Compound, Space group, Case, Theory, Volume [Å³ per atom], experiment
strontium silver germanide SrAg2Ge2, I4/mmm, -, DFT-HSE06, 21.7, volume 21.49 Å³/atom (diffraction)
Ruddlesden–Popper Sr3Ti2O7, I4/mmm, ε_biax = +1.6% in the (001) plane, DFT-PBEsol, 13.0, unstrained Sr3Ti2O7 (I4/mmm): volume 12.92 Å³/atom (diffraction)